Calculated properties

r2SCAN run on AlVO4 in C2/m finished: calculated band gap = 2.72 eV
r2SCAN run on La2CuGaO6 in R-3 finished: calculated band gap = 0.68 eV
HSE06 run on TaNbO5 in Pnma finished: calculated band gap = 4.31 eV
r2SCAN+rVV10 run on Ga38As33 in P-4m2 finished: calculated band gap = 0.00 eV
r2SCAN run on HfTa2Ga4 in I4/mmm finished: calculated band gap = 0.00 eV
evGW0 run on BaSiN2 in Cmce finished: calculated band gap = 4.79 eV; vs experimental value: optical gap 4.1 eV (roughly, at an unstated temperature)
HSE06 run on Mg3WO6 in Ia-3 finished: calculated band gap = 5.03 eV
HSE06 run on Ba3ZnRu2O9 in P63/mmc finished: calculated band gap = 2.71 eV
HSE06 run on Mg7Zn2As2Te6 in P-4m2 finished: calculated band gap = 0.88 eV
r2SCANh run on Zn7In5N8 in P3m1 finished: calculated band gap = 0.34 eV
r2SCANh run on W2Sb4O13 in P1 finished: calculated band gap = 2.54 eV
HSE06 run on ScOI in P6cc finished: calculated band gap = 4.09 eV
HSE06 run on Ca3Mg3Te2O12 in Ia-3d finished: calculated band gap = 5.07 eV
HSEsol run on Ca4TiN4 in P-43m finished: calculated band gap = 2.56 eV
G0W0 with spin-orbit coupling run on BeTe in F-43m finished: calculated band gap = 2.97 eV; vs experimental value: band gap 2.8 eV
HSE06 run on orthorhombic lanthanum scandate in Pnma finished: calculated band gap = 5.85 eV; vs experimental value: band gap 6.0 eV (onset of optical conductivity)